According to r2SCAN+rVV10, SiSeS (space group Ima2) has a formation energy per atom of -0.6 eV/atom. At the r2SCAN level, Fe15 W1 (space group Pm-3m) shows a net magnetization of 2.2 Bohr magnetons per atom. At the r2SCAN level, Ca1 Ir1 O3 (space group Cmcm) (remark: the magnetic order is undecided) shows a net magnetization of 0.2 Bohr magnetons per atom. Experimentally, it has a saturation moment per atom of 0.008 μB (polycrystal, 5 K, SQUID magnetometry). According to r2SCAN, Al2 Be1 N4 Si1 (space group Pmn2_1) has a mean atomic volume of 9 A^3/atom. According to r2SCAN, Ti6AuSb (space group Pm-3) has a formation energy per atom of -0.4 eV/atom. According to LDA, L21 ScAu2Al (211) has a work function Φ of 4.2 eV. According to r2SCAN, Ce1 H4 Sr1 (space group P4/mmm) has a formation energy per atom of -0.6 eV/atom. At the r2SCAN level, As1 Ho4 S3 (space group Pm-3m) shows a formation energy per atom of -2.2 eV/atom. According to HSE06, Ba2InNbO6 (space group Fm-3m) has a theoretical E_gap of 5.1 eV. At the derived from DFT (r2SCAN) level, Br8 Ca3 Cs2 (space group C2/m) shows an Eg (r2SCAN starting point of G0W0) of 5.17 eV. According to r2SCAN+U, Ag2 Mn1 O4 Zn1 (space group P2/m) has a theoretical E_gap of 0.8 eV. At the r2SCAN level, H1 Ni1 Zr1 (space group Cmcm) shows a bulk modulus K of 150 GPa. At the r2SCAN with spin-orbit coupling in second variation level, Co5 Fe1 Ge3 (space group P6_3/mcm) shows an orbital magnetic moment of the most magnetic atom (r2SCAN) of 0.034 μ_B. According to HSE06, La2 O4 Sr1 (space group Fd-3m) has a net magnetization of 0.0 Bohr magnetons per atom. According to PBEsol, the (122) surface of TiV5 (space group P-1) has a work function Φ of 4.6 eV. At the HSE06 under pressure (with r2SCAN's cells and pressures) level, N2 Sr1 Zr1 (space group R-3m) shows a dE_g/d ln V of the lowest direct gap (HSE06) of 1.88 eV.